DFT results

Within HSE06, BiMg₃I₃ in Pm is found to have a volume of 41.3 Å³ per atom. Within r²SCAN, Al3NP2 in P-4m2 (-1.5% uniaxial strain along [001]) is found to have a volume of 16.4 Å³ per atom. Within HSE06, Cd4SeTe3 in I-42m is found to have a volume of 33.7 Å³ per atom. AlLiTe₂ in P3̄m1 was studied in r²SCAN, where its volume equals 24.3 Å³ per atom. Within LDA, AlZnLa in Imma is found to have a volume of 20.3 Å³ per atom. AgLaO₃ in R3̄c was studied in GGA-PBEsol, where its volume equals 13.2 Å³ per atom. Experimentally, BN (F-43m) at ambient pressure has a volume of 5.91 Å³/atom (diffraction). rhombohedral BN (P = 4 GPa) was studied in rev-vdW-DF2, where its volume equals 8.2 Å³ per atom. In the lab, K3As (P63/mmc) shows a volume of 36.99 Å³/atom (diffraction). K3As in P63/mmc was studied in LDA, where its volume equals 33.9 Å³ per atom. Within GGA-PBEsol, NbMoTi₂C₄ in P4mm is found to have a volume of 10.2 Å³ per atom. In the lab, Ir3Ti (Pm-3m) shows a volume of 14.36 Å³/atom (diffraction). L12 Ir₃Ti was studied in r²SCAN, where its volume equals 14.3 Å³ per atom. Within HISS+SOC, SnGe₇Si₄ in P1 (biaxially strained by -1.6% in the (001) plane) is found to have a volume of 21.8 Å³ per atom. AlGa₂P₂Sb in I4̄m2 was studied in PBEsol+D3(BJ), where its volume equals 22.5 Å³ per atom. Experiment gives CaIn2P2 (P63/mmc) a volume of 24.39 Å³/atom (90 K, diffraction). CaIn2P2 in R-3m was studied in r²SCAN, where its volume equals 24.9 Å³ per atom. Within GAM, Ca3AsBrCl2 in P4/mmm is found to have a volume of 29.2 Å³ per atom. Ga₃Ni₃RuFe₂Mn₃ in Imm2 was studied in HSE06 (remark: doubtful), where its volume equals 13.0 Å³ per atom. MgPd5 in Cmmm (at 1.5 GPa) was studied in HSE06, where its volume equals 15.0 Å³ per atom.